At the WC level, an ultrathin sheet of CoBr₂ (uniaxial strain εxx = +1.6%, x ∥ shortest lattice vector) shows a total magnetic moment per atom of 1.0 μB/atom.

At the PBEsol level, B2 MnPt (space group Pm-3m) (remark: not the ground state) shows a total magnetic moment per atom of 2.2 μB/atom.

According to LDA, B2 TiAu (space group Pm-3m) has a total magnetic moment per atom of 0.0 μB/atom.

According to PBE, ordered FeSe₀.₅Te₀.₅ (space group P3m1) has a total magnetic moment per atom of 0.0 μB/atom.

According to PBE, HfCrNbN₃ (space group I4mm) (with the lattice vectors of HfTiNbN₃) has a total magnetic moment per atom of 0.4 μB/atom.

At the r2SCAN level, CoRu (space group P6₃/mmc) shows a total magnetic moment per atom of 1.1 μB/atom.

At the WC level, Ag₂CoSn (space group Pm) (AFM stacking of FM (010) layers) shows a total magnetic moment per atom of 0.0 μB/atom.

At the HSEsol level, MoReTe₄ (space group P-6m2) (pressurized to 3 GPa) shows a total magnetic moment per atom of 0.2 μB/atom.

According to PBE, NaFe2O3 (space group P-3m1) (-0.75% uniaxial strain along [1-100]) (remark: not the ground state) has a total magnetic moment per atom of 1.5 μB/atom.

At the r2SCAN level, MoReS2Se2 (space group P-6m2) shows a total magnetic moment per atom of 0.1 μB/atom.

According to revPBE, Fe₂O₃ (space group R-3c) ((0001) in-plane biaxial strain of -1%) has a total magnetic moment per atom of 0.4 μB/atom. In experiments on unstrained Fe2O3 (α (hematite), R-3c), the saturation moment per atom is 0.002 μB (in a saturating field, along perpendicular to [111], weak ferromagnetic moment of canted antiferromagnet).

According to r2SCAN, CuCrNbO₄ (space group C222₁) has a total magnetic moment per atom of 0.0 μB/atom.

At the vdW-DF-cx level, La₂CoFeO₆ (space group P4/mmm) shows a total magnetic moment per atom of 0.5 μB/atom.

According to r2SCAN, Cs₂Ti₆V₂O₁₇ (space group C2/m) has a total magnetic moment per atom of 0.1 μB/atom.

At the PBE level, ordered WVSe₁.₅Te₂.₅ (space group P3m1) (magnetic ordering: ferromagnetic) shows a total magnetic moment per atom of 0.1 μB/atom.

At the PBE level, Fe₅Co₃ (space group Im-3m) shows a total magnetic moment per atom of 2.3 μB/atom.

According to PBEsol, FeScO₃ (space group R32) (with the lattice vectors of FeGaO₃) has a total magnetic moment per atom of 0.0 μB/atom.

According to PBE, RuNbO₄ (space group Cmmm) ((100) in-plane biaxial strain of +1.6%) has a total magnetic moment per atom of 0.2 μB/atom.

According to PBEsol, CoNiSbI (space group P3m1) has a total magnetic moment per atom of 0.6 μB/atom.

At the LDA level, La3YFe4O12 (space group Im-3m) shows a total magnetic moment per atom of 0.5 μB/atom.

According to LDA, GdBi (space group Fm-3m) (+1.6% biaxial strain in the (111) plane, other dimensions held) has a total magnetic moment per atom of 3.5 μB/atom.

According to RPBE, antiperovskite Mn3ZnC (space group Pm-3m) has a total magnetic moment per atom of 1.4 μB/atom. When it is measured, the saturation moment per atom is 0.948 μB (perovskite, printed per Mn atom).

At the BLYP level, Ba₂ZrMnO₆ (space group P4/mmm) (remark: not the ground state) shows a total magnetic moment per atom of 0.3 μB/atom.

At the PBEsol level, TmSb (space group P6₃/mmc) shows a total magnetic moment per atom of 0.7 μB/atom.

According to PBE, L12 Ni₃Pd (magnetic ordering: ferromagnetic) has a total magnetic moment per atom of 0.6 μB/atom. In experiments on Ni0.75Pd0.25 (alloy, Fm-3m), the saturation moment per atom is 0.59 μB.

According to PBE, PtNi₅ (space group Cmmm) (AFM stacking of FM (100) layers) (remark: doubtful: the run may have ended in a false, metastable or unconverged electronic or spin state) has a total magnetic moment per atom of 0.0 μB/atom.

According to r2SCAN, Co₂NiNb₂O₈ (space group C2/c) has a total magnetic moment per atom of 0.6 μB/atom.

According to LDA, Ba₂LaRuO₆ (space group R-3) has a total magnetic moment per atom of 0.3 μB/atom.

At the PBE level, VZrS2Se2 (space group P-3m1) (+3% biaxial strain in the (0001) plane) shows a total magnetic moment per atom of 0.2 μB/atom.

According to PBE, Cu2AgF3 (space group P-3m1) has a total magnetic moment per atom of 0.0 μB/atom.

According to PBE+U, Ag₅CrNi₄O₁₀ (space group P-1) has a total magnetic moment per atom of 0.5 μB/atom.

At the PBE+U level, SrCrSiO₅ (space group C2/c) shows a total magnetic moment per atom of 0.2 μB/atom.